Calculated properties

We ran DD-r²SCANH on monoclinic BCa$_{2}$N$_{5}$ (No. 12) and found that its excess of the least direct gap over the band gap by DD-r2SCANH is 0.18 eV. We ran r²SCAN on orthorhombic strontium fluoroiodide (No. 62) and found that its net moment is 0.00 μB per atom. We ran r²SCAN on monoclinic rubidium zirconate (No. 12) and found that its density-of-states mass of the electrons is 0.81 mₑ, its electron mass in the lightest direction is 0.65 mₑ, its electron mass in the heaviest direction is 0.79 mₑ, its electrons' distance to the next band at their edge is 0.69 eV, its density-of-states mass of the holes is 1.96 mₑ and its hole mass in the lightest direction is 1.18 mₑ. When CsGaGe2O6 (C2221) is calculated with r²SCAN, the calculated least direct gap is 4.03 eV. We ran r²SCAN on tetragonal BaCu$_{2}$SSe (No. 129) and found that its density is 6.15 g/cm³, its energy above competing phases is 33 meV/atom and its cohesive energy is 4.12 eV/atom. When K2Sn2Si2O7 (P-3m1) is calculated with r²SCAN+rVV10, the volume is 15.3 Å³ per atom. When trigonal Cl$_{2}$NSc$_{2}$ (No. 164) is calculated with r²SCAN+rVV10, the energy of formation is -2.34 eV per atom. When rhombohedral Br$_{6}$Cu$_{2}$Sn (No. 148) is calculated with optB86b-vdW, the density is 4.92 g/cm³ and the energy above competing phases is 12 meV/atom. When orthorhombic CsO$_{10}$Sn$_{2}$Ta$_{3}$ (No. 38) is calculated with GGA-PBE, the energy of formation is -2.35 eV per atom. When tetragonal LiMgPS$_{4}$ (No. 82) is calculated with r²SCAN, the electronic permittivity is 3.88, the lowest optical vibration at Γ is 79 cm⁻¹, the highest vibration at Γ, with the longitudinal shift is 592 cm⁻¹ and the mean frequency of the polar vibrations is 158 cm⁻¹. We ran rev-vdW-DF2 on scheelite-type NaIO4 (I41/a) and found that its volume is 14.1 Å³ per atom. In the lab, it shows a volume of 14.18 Å³/atom (diffraction). When Ag5Cu3S4 (R-3m) is calculated with r²SCAN, the volume is 19.0 Å³ per atom. We ran r²SCAN on monoclinic Al$_{7}$LiN$_{10}$Si$_{2}$ (No. 4) and found that its density is 3.23 g/cm³, its energy above competing phases is 21 meV/atom and its cohesive energy is 5.71 eV/atom. We ran r²SCAN on triclinic Al$_{11}$Tc$_{2}$W$_{2}$ (No. 2) and found that its root-mean-square Fermi velocity is 3.97 10⁵ m/s. When monoclinic Br$_{2}$Ge$_{2}$Se (No. 8) is calculated with r²SCAN+rVV10, the volume is 26.7 Å³ per atom. We ran r²SCAN+rVV10 on Tl2SeBr4Cl2 (I4/mmm) and found that its density-of-states mass of the electrons is 1.09 mₑ, its electron mass in the lightest direction is 0.37 mₑ, its electron mass in the heaviest direction is 0.57 mₑ, its electrons' distance to the next band at their edge is 1.34 eV, its density-of-states mass of the holes is 5.23 mₑ and its hole mass in the lightest direction is 1.22 mₑ.